Computed values

At the r2SCAN level, Sn2LiNaBr6 (No. 146) shows a length of lattice vector a of 7.493 Å, a c of 20.03 Å, a ρ of 3.820 g/cm³ and an average nearest-neighbor distance of 2.758 Å.
According to rSCAN, CeFeGe3 (I4mm) (-2% uniaxial strain along [001]) has a volume of 17.7 Å3/atom.
According to PBEsol, Al3NiIrRu (No. 99) has a frequency of the lowest Γ-point optical mode (negative values denote imaginary frequencies) of 108.4 cm-1, a ρab (phonon-limited, 300 K) of 7.861 μΩ cm, a c-axis ρe-ph at 300 K of 8.290 μΩ cm, a λ of 0.168 and a 300 K electron mean free path of 24.25 nm.
At the MACE-MPA-0 (machine-learned potential) level, Rh2O3(II)-type Ga2O3 (ε_[001] = -1%, uniaxial) (remark: without LO-TO splitting) shows an ω_max(Γ) of 692 cm-1. Experiment gives unstrained Ga2O3 (monoclinic beta, C2/m) a highest zone-centre phonon of 766.7 cm⁻¹ (single crystal, 300 K, Raman scattering).
According to HSE12s+SOC, Ta3Nb5 (P4/mmm) has a mean density of states in a window of roughly ±0.2 eV centred on EF of 1.209 states/eV per atom.
According to HSE06, ordered Zn0.75Hg0.25Sn2 (No. 221) has a volume of 26.2 Å3/atom.
At the PET-OMAD-S (machine-learned potential) level, LiTiPdIn (F-43m) shows a frequency of the lowest Γ-point optical mode (negative values denote imaginary frequencies) of 168.0 cm-1, an orientation-averaged phonon thermal conductivity at 300 K of 6.045 W/(m K) and a mean phonon thermal conductivity κph at 300 K, excluding phonon-isotope scattering of 6.191 W/(m K).
According to r2SCAN+rVV10, ReSeS (No. 10) (remark: without LO-TO splitting) has an ω_max(Γ) of 436 cm-1.
At the HSE06 level, AlNi2Ta (No. 225) shows a frequency of the lowest Γ-point optical mode (negative values denote imaginary frequencies) of 132.9 cm-1.
At the r2SCAN level, Cu6S2Se (No. 139) shows a ρ of 6.564 g/cm³, an average nearest-neighbor distance of 2.395 Å, a length of lattice vector a of 3.934 Å, a c of 17.14 Å and a mean first-shell distance ⟨R⟩ for the Cu site of 2.633 Å.
According to HISS, TaZr2C2N (No. 139) has a volume of 11.9 Å3/atom.
At the r2SCAN level, PdCoSi (No. 216) shows a computed band gap Eg of 0.00 eV.
At the r2SCAN level, WPd2 (Immm) shows a length of lattice vector a of 2.752 Å, a b lattice parameter of 3.939 Å, a c of 8.205 Å, a ρ of 14.81 g/cm³, an average nearest-neighbor distance of 2.723 Å and a shortest center-to-vertex distance in the Pd coordination polyhedron of 2.710 Å.
At the PBEsol level, PdZnLa2O6 (No. 148) shows a formation energy per atom of -2.25 eV per atom.
At the HSE12 level, MoTiS4 (No. 6) shows a computed band gap Eg of 0.00 eV.
At the HISS+SOC level, CuAgCaSi2 (No. 22) shows a mean density of states in a window of roughly ±0.4 eV centred on EF of 0.243 states/eV per atom.
At the PBEsol level, LaCuS2 (P3m1) shows a frequency of the lowest Γ-point optical mode (negative values denote imaginary frequencies) of 73.22 cm-1, an average high-frequency dielectric constant of 8.931, a mean long-wavelength refractive index of 2.989 and a refractive index difference ne − no of -0.020.
At the PBEsol level, CoGa (P213) shows a mean density of states in a window of roughly ±0.2 eV centred on EF of 0.919 states/eV per atom, a spin polarization around the Fermi energy of -20.42 % and a maximum local spin moment of 0.403 μB.
According to HSE06, InAl3N2As2 (P3m1) (on the lattice of GaAl3N2As2) has a computed band gap Eg of 0.00 eV.
At the HSE06 level, Pd3V (No. 221) (+2.4% (111) biaxial strain, out-of-plane dimension fixed) (remark: not the ground state) shows a magnetic moment of 0.47 μ_B/atom.
At the rSCAN level, Al2BP3 (No. 156) (ε_[0001] = +2%, uniaxial) shows a volume of 17.8 Å3/atom.
At the PBEsol level, Cd2PbRb2Se4 (No. 12) (ε_[010] = +2%, uniaxial) shows a volume of 30.6 Å3/atom.
At the PET-MAD-S 1.6 (machine-learned potential) level, Si4GeSn3 (P2) (+1.2% uniaxial strain along [001]) shows a strain energy per atom of 0.769 meV atom⁻¹ and a longitudinal stress in uniaxial tension (+) or compression (−) of 0.812 GPa.
At the HSE06 level, Ag2Ti (No. 63) (remark: not the ground state; doubtful: it includes the strain energy of another functional's geometry) shows a formation energy per atom of 0.06 eV per atom.
According to PBEsol, MgCN2 (No. 166) has a G_VRH of 24.97 GPa, a Young's modulus E in the Hill approximation of 69.36 GPa, a c11 of 149.2 GPa, a c12 of 45.59 GPa and a c13 of 61.55 GPa.
At the PBEsol level, Li2Na4PSb (No. 38) (remark: without LO-TO splitting) shows an ω_max(Γ) of 543 cm-1.
According to LDA, AuSbO4 (C2/c) has a me* of 0.82 m0.
At the r2SCAN level, Al2InP3 (No. 119) (+2% (001) biaxial strain, out-of-plane dimension fixed) shows an average nearest-neighbor distance of 2.437 Å, a shortest center-to-vertex distance in the Al coordination polyhedron of 2.410 Å and a maximum first-shell Al–neighbour separation r_max of 2.423 Å.
According to PET-OMAD-S (machine-learned potential), BiMgCa2As (No. 36) has a G_VRH of 26.24 GPa, a Young's modulus E in the Hill approximation of 64.35 GPa, a Hill-averaged Poisson ratio of 0.226, a longitudinal wave speed cL in a polycrystal of 3.944 km s⁻¹, an aggregate shear-wave velocity VS of 2.346 km s⁻¹ and a Debye temperature from elastic wave velocities of 257.6 K.
According to PET-OMat-S (machine-learned potential), Ga3AlP2Sb2 (P3m1) (-1% uniaxial strain along [11-20]) has a strain energy per atom of 0.667 meV atom⁻¹ and a longitudinal stress in uniaxial tension (+) or compression (−) of -0.850 GPa.
According to PBEsol, AgPt2Si (C2/m) has a compression modulus of 166 GPa.
At the PET-OMat-S+D3(BJ) (machine-learned potential) level, chalcostibite CuSbS2 (-2.4% (001) biaxial strain, out-of-plane dimension fixed) (remark: without LO-TO splitting) shows an ω_max(Γ) of 376 cm-1. In experiments on CuSbS2 (chalcostibite, Pnma), the highest zone-centre phonon is 335 cm⁻¹ (film, Raman).